Computed values

Task: estimate the DFT-PBE result for MgIn2O4 in #139.
Answer: theoretical density 6.285 g/cm3, average nearest-neighbor distance 1.977 Å, cell parameter a 3.847 Å, c lattice constant 11.35 Å and ⟨dNN⟩ (In site, 9-fold coordination) 2.556 Å

Task: estimate the DFT (r2SCAN) result for SrAl2TiO6 in #155.
Answer: computed minimum direct energy gap 2.212 eV

Task: estimate the DFT-PBE result for Bi3AsO7 in #2 (+1% equibiaxial strain in (001)).
Answer: largest As–ligand distance in the first coordination shell 1.980 Å and strain along the (001) plane normal -0.570 %

Task: estimate the DFT (r2SCAN) result for HfTa2C2Si in P-3m1 (at 2.5 GPa).
Answer: atomic volume 13.3 A^3/atom

Task: estimate the DFT-PBEsol result for BaY2Zr in #187 (uniaxial strain ε = -0.5% along [1-100]).
Answer: mean density of states in a window of roughly ±0.2 eV centred on EF 1.353 states/eV per atom, E_strained − E_unstrained 0.124 meV atom⁻¹ and applied uniaxial stress (σ > 0 for tension) -0.232 GPa

Task: estimate the DFT-PBEsol result for AlAsO4 in #82 (in the AlPO4 lattice).
Answer: elastic modulus C33 43.56 GPa, elastic modulus C44 14.71 GPa, Poisson's ratio from the Hill-averaged bulk and shear moduli 0.231, isotropic aggregate VP 3.983 km s⁻¹, isotropic aggregate VS 2.357 km s⁻¹ and ΘD (elastic) 309.9 K

In experiments on SrTiO3 (Pm-3m), the shear modulus is 115 GPa, the Young's modulus is 285 GPa, the C11 is 318 GPa (single crystal), the C12 is 105 GPa (cubic) and the C44 is 121.5 GPa (single crystal, 300 K).
Q: What does rigid-ion Morse (force field) give for cubic perovskite SrTiO3?
A: The GH is 96.33 GPa, the polycrystalline Young's modulus (Hill) is 242.8 GPa, the elastic modulus C11 is 255.1 GPa, the elastic modulus C12 is 125.9 GPa and the elastic modulus C44 is 125.9 GPa.

Task: estimate the PBE+D3(BJ) result for TaWS4 in #164.
Answer: atomic volume 18.1 A^3/atom

Task: estimate the HSE06@PBE result for thortveitite-type Mg2As2O7 in C2/m.
Answer: computed electronic band gap 5.32 eV

Task: estimate the EAM (force field) result for MgAl in #166 (uniaxial strain ε = +1% along [1-100]).
Answer: E_strained − E_unstrained 0.305 meV atom⁻¹ and applied uniaxial stress (σ > 0 for tension) 0.506 GPa

Q: What does PET-OMat-S (machine-learned potential) give for GdCr2Ge2 in #139 (remark: without LO-TO splitting)?
A: The top zone-centre optical mode is 291 cm-1.

Q: What does optB88-vdW give for HfSSe in P3m1 (-3.6% biaxial strain in the (0001) plane)?
A: The atomic volume is 22.6 A^3/atom.

Task: estimate the DFT (LDA) result for IrPb in P6/mmm (remark: doubtful: it includes the strain energy of another functional's geometry).
Answer: E_f 0.32 eV/atom

Q: What does rev-vdW-DF2 give for TiF2Cl2 in Cmmm (+1% biaxial strain in the (010) plane, other dimensions held) (remark: doubtful)?
A: The harmonic mean of the directional hole effective masses is 1.536 m_0.

Q: What does PET-OMat-S (machine-learned potential) give for RuCoPtNi in #25?
A: The softest optical mode frequency at q = 0 (negative if unstable) is 93.52 cm-1.

Task: estimate the PBE0@PBE result for LiCaInF6 in #163 (in the LiCaGaF6 lattice).
Answer: computed minimum direct energy gap 8.776 eV